Computed values

PET-MAD-S 1.6 (machine-learned potential) gives HfN (hafnium nitride) [P63/mmc] (-0.8% uniaxial strain along [0001]) a lowest optical phonon at the zone centre (negative if imaginary) of 134.1 cm⁻¹. PBE gives Ca1 Hf2 O6 Sr1 [P4/mmm] (at 12 GPa) a volume of 13 Å³ per atom. PBE predicts that MoSi2-type CuZr2 has a formation energy of -0.2 eV per atom. Experimentally, it has a formation enthalpy of -32.85 kJ/mol (high-temperature calorimetry). PET-OMAD-S (machine-learned potential) gives NaSn2As2 [R-3m] (+1.5% biaxial strain in the (0001) plane, other dimensions held) an energy relative to the unstrained cell of 3.811 meV/atom and a mean in-plane stress, positive in tension of 1.549 GPa. rigid-ion Morse (force field) predicts that Mg4GeSnO8 [P3m1] has an elastic constant C11 of 114.3 GPa, an elastic constant C12 of 94.86 GPa, an elastic constant C13 of 59.98 GPa, an elastic constant C33 of 271.2 GPa and an elastic constant C44 of 20.20 GPa. PBEsol predicts that Ca1 Co2 O6 Sn1 [R32] (at 6 GPa) has a volume of 10 Å³ per atom. PBEsol predicts that Cr4 Cu1 O8 Zn1 [I-4m2] (+3.6% biaxial strain in the (100) plane) has a magnetic moment of 0.0 μB per atom. LDA+SOC gives Ru1 S8 Ta4 [P-3m1] (+1.5% biaxial strain in the (0001) plane) a density of states within about 0.4 eV of the Fermi level of 0.487 states/eV per atom. PBE0@PBE predicts that Ge3 N8 Si3 [Imm2] has a computed band gap of 4.1 eV. PET-OMAD-S (machine-learned potential) gives Hf3Cu4Ga2 [P-62m] an elastic constant C44 of 88.93 GPa, a Poisson's ratio (Hill average) of 0.289, a longitudinal speed of sound in a polycrystal of 4.398 km/s, a transverse speed of sound in a polycrystal of 2.394 km/s and an elastic Debye temperature of 320.1 K. PBE0@PBE predicts that GaAl4P5 [Imm2] (+1% uniaxial strain along [010], other dimensions held) has a computed band gap of 2.9 eV. PET-OMat-S (machine-learned potential) gives Al1 In2 N3 [P3m1] a shear modulus (Hill average) of 65.82 GPa, a Young's modulus (Hill average) of 170.1 GPa, an elastic constant C11 of 233.7 GPa, an elastic constant C12 of 86.76 GPa, an elastic constant C13 of 74.29 GPa and an elastic constant C33 of 291.0 GPa. rev-vdW-DF2 gives BN [P-6m2] a bulk modulus of 138 GPa. In the lab, BN (4-coordinate) shows a bulk modulus of 369 GPa. PBEsol predicts that Cu2 Pd1 Sc1 [P4/mmm] has a density of 8.026 g/cm³, a mean distance to the nearest neighbour of 2.720 Å, a lattice constant a of 3.847 Å, a lattice constant c of 3.893 Å and a mean distance from the Sc site to its 14 nearest neighbours of 2.891 Å. WC gives Br1 Cl1 Fe1 [P4/nmm] a magnetic moment of 1.3 μB per atom. rVV10 gives ZrPdS4 [P2/m] (+2.4% biaxial strain in the (100) plane, other dimensions held) an energy relative to the unstrained cell of 10.45 meV/atom and a mean in-plane stress, positive in tension of 3.180 GPa. SevenNet-l3i5 (machine-learned potential) gives In2 N5 Sc2 Y1 [Cmmm] a shear modulus (Hill average) of 94.24 GPa, a Young's modulus (Hill average) of 237.8 GPa, a highest zone-centre vibration of the computed cell of 568.4 cm⁻¹, an energy relative to the I4mm order of 3.879 meV/atom, a Poisson's ratio (Hill average) of 0.262 and a longitudinal speed of sound in a polycrystal of 6.875 km/s. GW (G0W0@PBE) gives wurtzite beryllium oxide [P63mc] (+3.38% shear strain between [0001] and [11-20]) a computed smallest direct gap of 10.26 eV. When unstrained BeO (P63mc) is measured, the band gap is 10.5 eV (300 K, average over anisotropy). Stillinger-Weber (force field) predicts that Cd5 Hg1 S3 Te3 [P3m1] (-1% biaxial strain in the (11-20) plane) has a volume of 29 Å³ per atom. PBE predicts that a sheet of HfVTe4 has a work function of 4.8 eV. PBEsol predicts that In3AlP4 [Pm] has a volume of 24 Å³ per atom. PBEsol predicts that B1 Ir3 Li3 Zr2 [R3m] (-2.25% uniaxial strain along [0001]) has a lattice constant a of 5.721 Å, a lattice constant c of 12.97 Å, a density of 10.71 g/cm³, a mean distance to the nearest neighbour of 2.212 Å, a shortest distance from Zr to its first shell of neighbours of 2.539 Å and a longest distance from Zr to its first shell of neighbours of 2.904 Å. PET-MAD-S 1.6 (machine-learned potential) gives tetragonal platinum(II) sulfide a volume of 19 Å³ per atom. In experiments on it, the volume is 18.36 Å³/atom (diffraction). PET-OMat-S (machine-learned potential) predicts that TiCoSi [P-62m] (-4.5% biaxial strain in the (0001) plane, other dimensions held) has an energy relative to the unstrained cell of 74.32 meV/atom and a mean in-plane stress, positive in tension of -22.91 GPa.